MgCr2O4 [Cmcm] | optB88-vdW | computed min. direct gap: 1.59 eV; vs measured: MgCr2O4 (Fd-3m): optical gap 1.95 eV (nanostructure, diffuse reflectance)
3C-SiC [F-43m] | RPBE | ε(0): 10; vs measured: static permittivity 9.7 (3C, 298 K)
tetragonal Na2MnGe2Se6 [I4/mcm] | r2SCAN0 | Mn spin moment: 4.48 μ_B
tetragonal ScCu2 [I4/mmm] | HSEsol | lattice parameter along the a axis: 3.260 angstrom | c-axis lattice parameter: 8.296 angstrom
rock-salt CaO [Fm-3m] | revPBE | V/N: 14 Å³ per atom; vs measured: volume 13.94 Å³/atom (298 K, diffraction)
TiRh [P4/mmm] | SCAN | V/N: 15 Å³ per atom; vs measured: volume 14.95 Å³/atom (diffraction)
tetragonal perovskite BaTiO3 | PBE0 | E_form: -3.3 eV atom⁻¹; vs measured: formation enthalpy -3.414 eV/atom (298 K)
zinc-blende InAs | HSE06+D3 (remark: without LO-TO splitting) | highest phonon wavenumber at q = 0 (without LO–TO splitting): 225 cm^-1; vs measured: highest zone-centre phonon 217 cm⁻¹ (at room temperature, by Raman scattering)
CoP3 [Im-3] | PET-OMATPES (a learned potential that was trained on r2SCAN), at its own relaxed structure and not DFT's | E_form: -0.5 eV atom⁻¹; vs measured: formation enthalpy -64 kcal/mol (298 K)
hexagonal Nd3Ga3Ge2O10S3 [P-62c] | vdW-DF3-opt2 (remark: 4f levels left out) | computed VBM–CBM gap: 3.0 eV
D0a NbNi3 | optB88-vdW | V/N: 12 Å³ per atom; vs measured: volume 12.44 Å³/atom (diffraction)
C40 CrSi2 [P6222] | rev-vdW-DF2 | lattice parameter along the a axis: 4.400 angstrom | c-axis lattice parameter: 6.350 angstrom; vs measured: a = 4.422, c = 6.351 Å (hexagonal)
rhombohedral Th3N4 [R-3m] | DFT (PBEsol) | lattice parameter along the a axis: 3.854 angstrom | c-axis lattice parameter: 26.914 angstrom; vs measured: a = 3.871, c = 27.385 Å (hR7)
monoclinic KCu3S2 [C2/m] | revPBE+D3 | computed min. direct gap: 0.65 eV; vs measured: band gap 1.46 eV (powder, UV-vis absorption)
BiSbTeSe2 [R3m] | revPBE (remark: it relaxed far from the starting structure) | lattice parameter along the a axis: 4.244 angstrom | c-axis lattice parameter: 38.774 angstrom; vs measured: a = 4.16, c = 29.41 Å (powder XRD of crushed crystals)
GaSb-I | PET-MAD (a learned potential that was trained on r2SCAN), at its own relaxed structure and not DFT's | E_form: -0.2 eV atom⁻¹; vs measured: formation enthalpy -41.8 kJ/mol (298 K)
Sr2CdGe2OS6 [P-421m] | B3LYP | computed min. direct gap: 3.73 eV; vs measured: band gap 3.13 eV (powder, 295 K, diffuse reflectance)
monoclinic Cu2GeS3 [Cc] | vdW-DF2 | E_form: -0.4 eV atom⁻¹; vs measured: formation enthalpy -213.7 kJ/mol (298 K, EMF)
tetragonal Th3Si2 [P4/mbm] | HSEsol | E_form: -0.8 eV atom⁻¹; vs measured: formation enthalpy -279.6 kJ/mol, or -0.5796 eV/atom (298 K)
CrB-type YSi | r2SCAN+rVV10 | lattice parameter along the a axis: 4.276 angstrom | b: 10.535 angstrom | c-axis lattice parameter: 3.832 angstrom; vs measured: a = 4.25, c = 3.83 Å (on the paper's own axes)
AuCu3-type YPt3 | DFT (r2SCAN) | lattice parameter along the a axis: 4.096 angstrom; vs measured: a = 4.076 Å (diffraction)
spinel MnCr2S4 | B3LYP | E_form: -1.2 eV atom⁻¹
alpha-Co2Si | r2SCANh | Co spin moment: 1.47 μ_B
Ni3TeO6 [R3] | HSE06+D3 (remark: D3 may have made this false) | computed min. direct gap: 3.70 eV; vs measured: band gap 2.6 eV (single crystal, optical transmittance)